Simulation summary

We ran DFT (LDA) on α-SnSe and found that its heat of formation is -0.38 eV/atom. In experiments on it, the formation enthalpy is -91 kJ/mol.
We ran DFT (PBEsol) on FePt2Cu (Pmmm) (-1% uniaxial strain along [010]) and found that its longest center-to-vertex distance in the Fe coordination polyhedron is 2.737 Å and its ⟨ε⊥⟩ is 0.398 %.
When Bi2S3 (R-3m) (+1% uniaxial strain along [11-20]) is calculated with PBE+D3(BJ), the c-axis lattice parameter is 27.25 Å, the volumetric mass density is 6.697 g/cm³, the nearest-neighbor distance averaged over all atoms is 2.775 Å, the shortest S nearest-neighbour distance is 2.728 Å, the longest center-to-vertex distance in the S coordination polyhedron is 2.969 Å and the ⟨ε⊥⟩ is -0.334 %. Experiment gives unstrained Bi2S3 (orthorhombic, Pnma) a density of 6.78 g/cm³ (298 K).
We ran DFT (LDA) on BaSrZr2Te6 (P-6m2, #187) and found that its density of states within about 0.2 eV of the Fermi energy is 0.415 states/eV per atom.
We ran SevenNet-l3i5 (machine-learned potential) on Hf2MnCo (P4/mmm, #123) (P4/mmm ordering, 33% unlike pairs) and found that its volume is 15.7 A^3/atom.
When MnVO3 (R-3, #148) (P = 1.5 GPa) is calculated with DFT (PBE), the largest single-site spin moment (m_max) is 4.065 μ_B.
We ran SevenNet-l3i5+D3(BJ) (machine-learned potential) on SrCaHf2O6 (Imm2, #44) and found that its volume is 13.3 A^3/atom.
When FeAsS (P21/c, #14) (ε_biax = -2.25% in the (001) plane) is calculated with DFT (PBEsol), the lattice parameter a is 5.528 Å, the b-axis length is 5.461 Å, the c-axis lattice parameter is 5.701 Å, the volumetric mass density is 6.751 g/cm³, the nearest-neighbor distance averaged over all atoms is 2.185 Å and the shortest As nearest-neighbour distance is 2.295 Å. Experimentally, FeAsS (P21/c) has a = 5.761, b = 5.684, c = 5.767 Å (single crystal, 298 K, single-crystal X-ray diffraction, on the paper's own axes). Experimentally, unstrained FeAsS (arsenopyrite, P21/c) has a density of 6.07 g/cm³ (specific gravity).